Simulation summary

1. Sc2RuIr, (110)-cut slab, roughly 9 Å in thickness, outermost Ir sites occupied by Pt: BEEF-vdW work function φ 4.3 eV
2. ordered PbSe0.5Te0.5 [C2/m, #12], antimony substitutional on lead (Sb_Pb) (site 2 of 2), substitution level 1/18: SCAN (remark: doubtful: the cells may differ in a second way, such as a distortion that only some of them made, so their differences needn't come from the stated change) computed widest DOS gap near the Fermi level E_F 0.801 eV; vs measured: undoped PbSe0.5Te0.5 (alloy, Fm-3m): band gap 0.3 eV (300 K, optical gap)
3. BaFeS2O8 [P-3, #147], neutral copper interstitial defect (Cu_i), relative to the pure elements, supercell of 36 atoms: DFT (PBEsol) formation energy 2.8 eV
4. Ba2Sr3Ca4 [C2/m], (001) surface, 8.6 Å film: HISS+SOC computed bandgap 0.0 eV
5. GeBi2Te4 [R-3m, #166], hafnium substitutional on bismuth (Hf_Bi), substitution level 1/8: r2SCAN+rVV10 substitutional energy -1.1 eV
6. BaEu2NiO5 (100) surface [Immm, #71], 5.7 Å slab: DFT (PBEsol) mean NN distance 2.145 angstrom, geometric slab thickness excluding atomic radii 4.162 angstrom, minimum distance between any two atoms 1.862 angstrom
7. La8GeTe4S3 [R-3m, #166], neutral interstitial tellurium (Te_i), relative to the pure elements, supercell of 32 atoms: DFT (PBEsol) formation energy 1.4 eV
8. BiRhBr6 [C2], sheet, 3 layers: rVV10 cleavage energy E_cl 0.3 J m⁻²
9. Rb2SiF6 (rubidium fluosilicate) [Fm-3m, #225]: HSE06@PBE computed direct band gap 9.604 eV
10. LiSnBr3 [R3c], (11-20) surface, 10.8 Å film: HSE06 hybrid DFT electron affinity 3.4 eV
11. ordered Sc4SnSe0.5S2.5 [Immm, #71]: r2SCAN meta-GGA theoretical density 4.334 g cm⁻³, mean NN distance 2.674 angstrom, a 7.609 angstrom, b-axis length 7.731 angstrom, c lattice constant 10.89 angstrom, average bond length from Se to its 6 closest atoms 2.670 angstrom
12. Cs2HgF6 (110) surface [Fm-3m, #225], 12.8 Å slab: r2SCAN+SOC work function φ 7.4 eV